Computed values

## elpasolite Rb<sub>2</sub>KCrF<sub>6</sub>
DFT (PBE) results
average volume per atom: 18.0 Å³/atom
experimental value: volume 17.14 Å³/atom (diffraction)

## FeOCl (space group Pmmn)
rev-vdW-DF2 results
average volume per atom: 15.7 Å³/atom
experimental value: volume 16.47 Å³/atom (diffraction)